When InAlGaN3 in Cc is calculated with MACE-MPA-0+D3(BJ) (machine-learned potential), the atomic volume is 12.3 Å^3/atom.
When V_Ga[0] (site 2 of 4) in Al2Ga4P5As in P3m1 (36-atom cell, from the pure elements) is calculated with optPBE-vdW, the E_form is 4.15 eV.
We ran DFT (PBEsol) on V_Ag[0] in AgYCa2Se4 in P2/m (32-atom cell) and found that its avg. 1NN radial relaxation around the defect (+ outward, − inward) is 0.035 Å and its largest host-atom relaxation distance is 0.079 Å.
When Al4In4Se7S in Pm is calculated with rev-vdW-DF2 (remark: doubtful: the result may have an error that comes from the set-up or the analysis), the me* is 0.34 m0.
We ran PET-OMat-S (machine-learned potential) on FeRh2Ti in C2/m and found that its bulk modulus K is 165 GPa.
We ran DFT (PBEsol) on the (100) face of BiMnCuSe3 in P2_1/m (15.1 Å film) (remark: not the ground state) and found that its net magnetic moment μ is 0.83 μB per atom.
We ran vdW-DF-cx on Cu2Mg2Ca in I4/mmm and found that its electronic DOS in a window of about ±0.4 eV centered on the Fermi energy is 0.467 states/eV per atom.
We ran r2SCAN meta-GGA on the (001) face of AuV2 in C2/m (5.9 Å film) and found that its electronic DOS in a window of about ±0.2 eV centered on the Fermi energy is 0.813 states/eV per atom.
When Cd_Cu in CuF3 in Im-3 (1 in 8) is calculated with HSE06 hybrid DFT (remark: doubtful: the cells may differ in a second way, such as a distortion that only some of them made, so their differences needn't come from the stated change), the substitutional energy is -4.48 eV.
We ran v2-sregTM on Ga2AlB2P5 in Cm and found that its calculated widest DOS gap near the Fermi level EF is 0.868 eV and its calculated gap between the highest occupied and lowest unoccupied levels is 0.868 eV.
We ran r2SCAN meta-GGA on the (110) face of Cu9Ag in Pmmm (4.2 Å film) and found that its mean nearest-neighbor separation is 2.489 Å, its slab thickness between the outermost nuclei is 2.446 Å and its min. internuclear distance is 2.460 Å.
We ran DFT (PBEsol) on the (0001) face of Co3Ti in R-3m (18.4 Å film) and found that its work function is 4.86 eV.
We ran r2SCAN meta-GGA on the (100) surface of Mg3La2Co2 in C2/m (5.0 Å film) and found that its work function is 2.91 eV.
When RbTlIn2I3Cl in Pm is calculated with PET-MAD-S 1.6 (machine-learned potential), the Debye temperature from elastic wave velocities is 88.34 K.
When Cd_In in BiIn2Mg in P4/mmm (1 in 16) is calculated with DFT (PBEsol), the substitutional energy is 0.08 eV.
When N_i[0] in Co3Y in C2/m (36-atom cell) is calculated with DFT (PBEsol), the largest host-atom relaxation distance is 0.236 Å.
When the (11-20) surface of TiPo in P63/mmc (7.4 Å film) is calculated with DFT (PBEsol), the work function is 3.90 eV.
We ran DFT (PBEsol) on In6N5As in P31m and found that its calculated gap between the highest occupied and lowest unoccupied levels is 0.000 eV.
We ran r2SCAN meta-GGA on the (010) face of Bi2PdCs2 in Cmcm (15.1 Å film) and found that its VBM depth below vacuum is 2.42 eV.
When the (100) face of Mn3Si in Pmmn (4.1 Å film) is calculated with DFT (PBEsol) (remark: doubtful), the calculated E_gap is 0.00 eV. When bulk Mn3Si (Fm-3m) is measured, the band gap is 0 eV (a metal, no gap).
We ran HSE06 hybrid DFT on Fe4La3CaO12 in Pm and found that its electronic DOS in a window of about ±0.4 eV centered on the Fermi energy is 0.098 states/eV per atom, its near-EF spin polarization is 100 % and its largest local magnetic moment (spin contribution) is 4.047 μB.
When the (100) face of AuMg2BaSi in I4mm (9.1 Å film) is calculated with WC, the electronic DOS in a window of about ±0.2 eV centered on the Fermi energy is 0.484 states/eV per atom.
We ran r2SCAN meta-GGA on Cu_Rh in L12 Rh3Ti (4.17% Cu) and found that its lattice constant a is 3.816 Å, its average bond length at the dopant site (12 nearest neighbors) is 2.695 Å and its relative change in volume per atom is -0.379 %.
When Al2Ga2NP3 in R3m is calculated with r2SCAN meta-GGA, the atomic volume is 17.7 Å^3/atom.